Calculated properties

formula	space group	system	theory	remark	result	observed
KO6ScTi2	P4/mmm, tetragonal	-	MACE-MPA-0 (machine-learned potential)	-	frequency of the lowest Γ-point optical mode (negative values denote imaginary frequencies) -269.4 cm⁻¹	-
SnPtS4	C2/m	at 3 GPa	HSE06	-	calculated band gap 0.00 eV	-
AlN2Sc	P3m1, trigonal	fixed GaAlN2 cell	PBEsol	-	frequency of the lowest Γ-point optical mode (negative values denote imaginary frequencies) 78.19 cm⁻¹	-
FeH2InO4	Pm, monoclinic	-	r2SCAN	not the ground state	total magnetic moment per atom 0.62 μ_B/atom	-
L12-ordered Fe3Pt	-	-	PBEsol	-	density of electronic states g(E) within roughly 0.2 eV on either side of the Fermi level 1.158 states/eV per atom; mean Fermi velocity ⟨vF⟩ 3.181 10⁵ m/s; spin polarization near the Fermi level -36.70 %; Hill-averaged shear modulus GH 59.78 GPa; modulus of elasticity (Hill average) 162.5 GPa; c11 225.6 GPa	-
BiSb	Fm-3m, cubic	-	LDA	-	Hill-averaged shear modulus GH 28.34 GPa; modulus of elasticity (Hill average) 73.71 GPa; energy relative to the R3m phase 27.70 meV per atom	-
PbAlS2F	P4/mmm	+6.75% shear strain between [001] and [100]	PET-MAD-S 1.6 (machine-learned potential)	without LO-TO splitting	maximum zone-center phonon frequency (no LO-TO splitting) 437 cm⁻¹	-
AlInAs2	P-3m1	-	optB88-vdW	-	density of electronic states g(E) within roughly 0.2 eV on either side of the Fermi level 0.456 states/eV per atom	-
PtNiCu2Al4	Pmmm	-	PET-OMat-S (machine-learned potential)	-	Hill-averaged shear modulus GH 44.01 GPa; modulus of elasticity (Hill average) 119.5 GPa	-
CoCr2O4	F-43m, cubic	-	MACE-MPA-0 (machine-learned potential)	-	V/N 10.7 Å³/atom	CoCr2O4 (Fd-3m): volume 10.34 Å³/atom (diffraction)
K3TaNb2O9	Cm	-2% biaxial strain in the (100) plane	PBEsol	-	a-axis lattice constant 5.754 angstrom; unit-cell edge length b 5.544 angstrom; c 11.72 angstrom; crystal density 5.580 g/cm^3; ⟨dNN⟩ 2.086 angstrom; minimum first-shell distance around O 1.884 angstrom	-
GaSbSe3	Immm, orthorhombic	-	MACE-MPA-0 (machine-learned potential)	without LO-TO splitting	maximum zone-center phonon frequency (no LO-TO splitting) 152 cm⁻¹	-
AlGaSb2	R3m, rhombohedral	-2.25% [0001] uniaxial strain, lateral dimensions fixed	PBEsol	-	strain energy per atom 4.988 meV per atom; axial stress under uniaxial loading (tensile positive) -2.422 GPa	-
SSe3Ti2	-	freestanding sheet	PBEsol	-	density of electronic states g(E) within roughly 0.2 eV on either side of the Fermi level 0.243 states/eV per atom	-
dolomite-type BaB2TiO6	R-3	+1% uniaxial strain along [0001]	PBEsol	-	frequency of the lowest Γ-point optical mode (negative values denote imaginary frequencies) 84.11 cm⁻¹; ε∞ (isotropic average) 4.165; directionally averaged long-wavelength refractive index 2.041; optical birefringence (extraordinary minus ordinary) -0.257	-
zincblende CrSe	-	-	PBE	-	formation energy from the elements -0.18 eV/atom	-
CsAuBr2Cl	Cm	-1% biaxial strain in the (100) plane	PBEsol	-	calculated band gap 0.20 eV	-
CoNiPd2Si2Sn2	Pm, monoclinic	-	MACE-MPA-0 (machine-learned potential)	without LO-TO splitting	maximum zone-center phonon frequency (no LO-TO splitting) 321 cm⁻¹	-
F4KMgNa	I4mm, tetragonal	-	mBJ	-	electron band mass 0.65 m0	-
BaBiNaO6Ti	F-43m, cubic	uniaxial strain ∥ [001]: -1%	PBE	-	crystal density 6.257 g/cm^3; ⟨dNN⟩ 2.167 angstrom; minimum first-shell distance around O 1.955 angstrom; maximum distance from O to its first-shell neighbors 2.113 angstrom; average transverse strain 0.219 %	-
GaP	R-3m, rhombohedral	-	PBE+D3	-	Hill-averaged shear modulus GH 50.09 GPa; modulus of elasticity (Hill average) 123.4 GPa; energy difference ΔE with respect to the zincblende phase 116.2 meV per atom; polycrystalline Poisson's ratio ν (Hill average) 0.232; Vickers hardness (empirical model) 7.564 GPa	GaP (zincblende, F-43m): shear modulus 58 GPa (isotropic polycrystal average), Young's modulus 142.9 GPa (isotropic polycrystal average), Poisson's ratio 0.307, Knoop hardness 945 kgf/mm²
AlB4GaMn4	Cmmm, orthorhombic	+2% (010) biaxial strain	MACE-MPA-0 (machine-learned potential)	-	strain energy per atom 8.144 meV per atom; half-trace of the in-plane stress tensor (compression negative) 6.978 GPa	-
Hf3Si4Zr	Pmmm, orthorhombic	-	PET-OMat-S (machine-learned potential)	-	V/N 17.9 Å³/atom	-
Y2TlP3	P-6m2	-	PBEsol	-	density of electronic states g(E) within roughly 0.2 eV on either side of the Fermi level 0.284 states/eV per atom	-
BaO6PbRu2	Imm2, orthorhombic	-	PBE	-	density of electronic states g(E) within roughly 0.2 eV on either side of the Fermi level 0.416 states/eV per atom; spin polarization near the Fermi level -34.33 %; maximum atom-resolved spin moment 1.307 μB	-
BiSbSeTe2	-	freestanding sheet	HSE06	-	calculated minimum direct energy gap 1.437 eV	-
GeO4Ti	Cmmm, orthorhombic	at a pressure of 2.5 GPa	PBEsol	-	V/N 9.8 Å³/atom	-
BaTiO3	Amm2	+1.2% biaxial strain in the (001) plane	HSEsol	-	calculated band gap 3.53 eV	unstrained BaTiO3 (tetragonal, P4mm): band gap 3.3 eV
PtSeTe	P3m1, trigonal	-	PW91	-	density of electronic states g(E) within roughly 0.2 eV on either side of the Fermi level 0.335 states/eV per atom	-
GaSi	P63/mmc, hexagonal	-	PET-OMAD-S (machine-learned potential)	-	V/N 17.8 Å³/atom	-
AlB3P4	P-43m	+0.5% uniaxial strain along [111]	PBEsol	doubtful	static dielectric constant 10.5	-
Ni4AgCuSn2	R-3m	+0.75% biaxial strain in the (10-10) plane	PBE	-	density of electronic states g(E) within roughly 0.2 eV on either side of the Fermi level 0.562 states/eV per atom; strain energy per atom 0.710 meV per atom; half-trace of the in-plane stress tensor (compression negative) 1.055 GPa	-